Calculations on Fe3GaAl2 (space group P4/mmm, no. 123) with PBEsol (remark: without LO-TO splitting) yield a highest zone-center phonon frequency of 345 cm⁻¹. With SevenNet-0 (machine-learned potential), we obtain for LuNiGa5 (space group P4/mmm, no. 123) (remark: without LO-TO splitting) a highest zone-center phonon frequency of 230 cm⁻¹. Calculations on Ga4AlAs5 (space group I-4, no. 82) (biaxially strained by +1.5% in the (001) plane) with LDA (remark: without LO-TO splitting) yield a highest zone-center phonon frequency of 346 cm⁻¹. With PBEsol, we obtain for TiSiO4 (space group Pmmm, no. 47) (-3% (001) biaxial strain, out-of-plane dimension fixed) (remark: without LO-TO splitting) a highest zone-center phonon frequency of 958 cm⁻¹. With r2SCAN+D3(BJ), we obtain for Na6H4ClF (space group C2/m) (remark: without LO-TO splitting) a highest zone-center phonon frequency of 915 cm⁻¹. With HSE06, we obtain for La4Zn2In (space group R-3m, no. 166) (remark: without LO-TO splitting) a highest zone-center phonon frequency of 132 cm⁻¹. Calculations on Cl (space group Cmce) (at 6 GPa) with rev-vdW-DF2 (remark: without LO-TO splitting) yield a highest zone-center phonon frequency of 445 cm⁻¹. In the lab, Cl (Cmce) at ambient pressure shows a highest zone-centre phonon of 539 cm⁻¹ (Raman spectroscopy). Calculations on YCu2GeP (space group I4mm, no. 107) with HSE06 (remark: without LO-TO splitting) yield a highest zone-center phonon frequency of 368 cm⁻¹. Calculations on C10H10Br4 (space group P21/c, no. 14) (at p = 6 GPa) with rVV10 (remark: without LO-TO splitting) yield a highest zone-center phonon frequency of 3141 cm⁻¹. With MACE-MPA-0 (machine-learned potential), we obtain for YNb2Ru3 (space group P4/mmm) (remark: without LO-TO splitting) a highest zone-center phonon frequency of 203 cm⁻¹. With PET-OMAD-S (machine-learned potential), we obtain for BeHg3S4 (space group R3m) (remark: without LO-TO splitting) a highest zone-center phonon frequency of 604 cm⁻¹. Calculations on SrRh2O6 (space group P-31m, no. 162) with r²SCAN (remark: doubtful; without LO-TO splitting) yield a highest zone-center phonon frequency of 644 cm⁻¹.